Calculated properties

Task: estimate the DFT-PBEsol result for MoIrO4 (space group P21/c).
Answer: avg. distance from Mo to its 6 NNs 1.975 Å

Q: What does DFT (r2SCAN) give for the (100) surface of Ti2Mo2CN (space group I-4m2) (4.2 Å film)?
A: The work function is 3.88 eV.

Task: estimate the DFT-PBE result for Sc on the Mo site (ScMo) in molybdenite (molybdenum disulfide) (space group P6$_3$/mmc) (1-in-8 doping, with +0.75% equibiaxial strain parallel to (0001)) (remark: doubtful: it includes the strain energy of another functional's geometry).
Answer: ΔE$_{sub}$ 0.88 eV

Q: What does DFT-PBE give for Nb2AlC MAX phase (space group P63/mmc)?
A: The average volume per atom is 14.6 A^3/atom.

Q: What does DFT-PBEsol give for a neutral O-site vacancy (v$_{\mathrm{O}}$) (site 1 of 3) in Ti$_3$VO$_8$ (space group C2/m) (calculated in a cell of 36 atoms)?
A: The M$_{tot}$ per cell is 5 μ_B and the maximum site-projected spin moment is 1.034 μ_B.

Task: estimate the DFT (r2SCAN) result for a neutral N interstitial in Pt8Ge3Si5 (space group Pm) (32-atom cell).
Answer: density of states within about 0.4 eV of the Fermi energy 0.242 states/eV per atom

Q: What does DFT-PBE give for VW$_2$Ge$_2$Si$_4$ (space group Fmmm)?
A: The density of states within about 0.2 eV of the Fermi energy is 0.349 states/eV per atom, the shear modulus (VRH average) is 150.0 GPa, the Young's modulus (Voigt–Reuss–Hill average) is 356.2 GPa, the ν (Hill average) is 0.187, the polycrystalline longitudinal elastic wave velocity v$_l$ is 6.621 km/s and the polycrystalline shear wave velocity is 4.107 km/s.

Task: estimate the DFT (LDA) result for a neutral Te-site vacancy (VTe) (site 3 of 4) in WMo$_3$Te$_8$ (space group Pmm2) (pure-element reservoirs, 24-atom supercell) (remark: doubtful: it includes the strain energy of another functional's geometry).
Answer: formation enthalpy 3.41 eV

Task: estimate the DFT-PBEsol result for Mg₄SeSTe₂ (space group Pm, no. 6).
Answer: average volume per atom 28.4 A^3/atom

Q: What does DFT-PBEsol give for a (001)-oriented surface of iridium (13.4-Å-thick slab)?
A: The work function is 5.67 eV.
As measured, it has a work function of 5.67 eV (fcc, single crystal, (001) face).

Q: What does DFT (r2SCAN) give for Sr$_3$ZrTi$_2$O$_9$ (space group Cmmm)?
A: The hole effective mass m$_h$* harmonically averaged over directions is 1.361 mₑ.

Q: What does optB88-vdW give for SnReS$_4$ (space group P$\bar{6}$m2) (remark: doubtful: the average over energy may be far from the value at the Fermi level itself, and can even change the other way)?
A: The density of states within about 0.4 eV of the Fermi energy is 0.355 states/eV per atom.

Task: estimate the DFT (r2SCAN) result for a (11$\bar{2}$0)-oriented surface of CaGa$_2$As$_2$ (space group R$\bar{3}$m) (6.1-Å-thick slab) (remark: doubtful: it includes the strain energy of another functional's geometry).
Answer: E$_{surf}$ 0.87 J/m^2

Task: estimate the MACE-MPA-0 (machine-learned potential) result for the (001) surface of CoPdSi2 (space group P21) (14.0 Å film).
Answer: E$_{surf}$ 1.28 J/m^2

Q: What does DFT-PBEsol give for neutral Ga on the In site (Ga_In) in ordered In₀.₅Ga₀.₅AlO₃ (space group R3) (supercell size: 40 atoms, reference: pure elements)?
A: The formation enthalpy is -0.74 eV.

Task: estimate the DFT (LDA) result for a (100)-oriented surface of In$_3$P$_2$Sb (space group I$\bar{4}$m2) (6.5-Å-thick slab) (remark: doubtful: the gap is so narrow that the bands may be crossed or inverted).
Answer: computed lowest direct bandgap 0.585 eV

Q: What does LAK give for Pb substituting for Sn in Ti2CSn MAX phase (space group P63/mmc) (1 in 8)?
A: The density of states within about 0.4 eV of the Fermi energy is 0.433 states/eV per atom.

Q: What does DFT (LDA) give for Li$_4$Cl$_3$I (space group R$\bar{3}$m)?
A: The average volume per atom is 18.0 A^3/atom.

Q: What does DFT (r2SCAN) give for a (101)-oriented surface of RuCuAl$_4$ (space group P4/mmm) (6.7-Å-thick slab)?
A: The computed E$_{gap}$ is 0.00 eV.

Q: What does DFT (r2SCAN) give for a neutral Si-site vacancy (VSi) (next to 6 Hf and 2 Si) in C49 hafnium disilicide (space group Cmcm) (calculated in a cell of 30 atoms)?
A: The average nearest-neighbor outward relaxation at the defect site is -0.051 Å and the largest displacement magnitude among host-lattice atoms is 0.300 Å.

Task: estimate the MACE-MPA-0 (machine-learned potential) result for Sc$_2$PdPtSb$_2$ (space group P$\bar{4}$m2).
Answer: average volume per atom 21.6 A^3/atom

Task: estimate the DFT-PBE result for NbMo$_3$As$_4$ (space group Pm) (at a (001) biaxial strain of -1%, indices referred to the ordered structure's axes).
Answer: density of states within about 0.4 eV of the Fermi energy 0.571 states/eV per atom

Q: What does DFT-PBE give for a (100)-oriented surface of TaNbTe$_8$ (space group P422) (19.9-Å-thick slab)?
A: The mean nearest-neighbour (NN) spacing is 2.902 Å, the extent of the slab's atomic coordinates along the surface normal is 17.45 Å and the shortest nearest-neighbor distance is 2.867 Å.

Task: estimate the HSE06@PBE result for a (001)-oriented surface of Cd$_2$P$_3$Cl (space group C2/c) (11.3-Å-thick slab).
Answer: computed E$_{gap}$ 0.42 eV
As measured, bulk Cd2P3Cl (C2/c) has a band gap of 1.87 eV (powder).

Q: What does DFT (r2SCAN) give for a neutral C-site vacancy (VC) in ZrNbCN (space group R3m) (calculated in a cell of 28 atoms)?
A: The average nearest-neighbor outward relaxation at the defect site is 0.113 Å and the largest displacement magnitude among host-lattice atoms is 0.131 Å.

Q: What does DFT (r2SCAN) give for ScAl4GaN6 (space group Cm) (remark: doubtful: it includes the strain energy of another functional's geometry)?
A: The ΔH$_{mix}$ relative to Sc$_5$GaN$_6$ (C2/m) and Al$_5$GaN$_6$ (C2/m) is 64.53 meV per atom.

Task: estimate the DFT-PBE result for Sc2AlInO6 (space group R3).
Answer: computed E$_{gap}$ 3.62 eV

Q: What does BLYP give for TiCoSi (space group P$\bar{6}$2m)?
A: The density of states within about 0.4 eV of the Fermi energy is 0.803 states/eV per atom.

Q: What does PET-OMat-S (machine-learned potential) give for RuPtPd$_4$Bi$_6$ (space group R$\bar{3}$)?
A: The average volume per atom is 22.9 A^3/atom.

Q: What does DFT (LDA) give for a (010)-oriented surface of YScN$_2$ (space group C2/m) (5.0-Å-thick slab)?
A: The VBM depth below vacuum is 2.96 eV.

Q: What does r2SCAN+SOC give for In on the Mo site (InMo) in TiMoN$_2$ (space group P6$_3$/mmc) (1 out of 8) (remark: doubtful: it includes the strain energy of another functional's geometry)?
A: The ΔE$_{sub}$ is 3.72 eV.

Task: estimate the DFT-PBEsol result for a neutral Si-on-Ge antisite defect (SiGe) (site 7 of 9) in Ge$_9$Si$_5$ (space group Cm) (Ge-rich limit, 42-atom supercell).
Answer: formation enthalpy -0.05 eV